antifluorite Rb2S [Fm-3m]; DFT-PBEsol; volume 37.2 Å³ per atom [measured: volume = 37.31 Å³/atom (diffraction)]
rocksalt ScN [Fm-3m]; PET-OMAD-S (machine-learned potential); volume 11.1 Å³ per atom [measured: volume = 11.39 Å³/atom (diffraction)]
intermetallic TiNbMoAl [F-43m]; DFT-PBEsol; volume 16.0 Å³ per atom
CaF2-type NiSi2; GFN1-xTB (tight binding); volume 15.0 Å³ per atom [measured: volume = 13.17 Å³/atom (diffraction)]
WSiN2 [P3m1]; r2SCAN+SOC; volume 10.4 Å³ per atom
marcasite-type FeSe2 [Pnnm], +1.2% biaxial strain in the (100) plane; PET-MAD-S 1.6 (machine-learned potential); volume 16.8 Å³ per atom [measured: unstrained FeSe2 (Pnnm): volume = 16.61 Å³/atom (diffraction)]
ceria (CeO2) [Fm-3m], at 10 GPa; PET-OMat-S (machine-learned potential); volume 12.9 Å³ per atom [measured: CeO2 (Fm-3m) at ambient pressure: volume = 13.18 Å³/atom (298 K, diffraction)]
intermetallic WMoIrAg [Pmm2]; PET-OMat-S (machine-learned potential); volume 15.6 Å³ per atom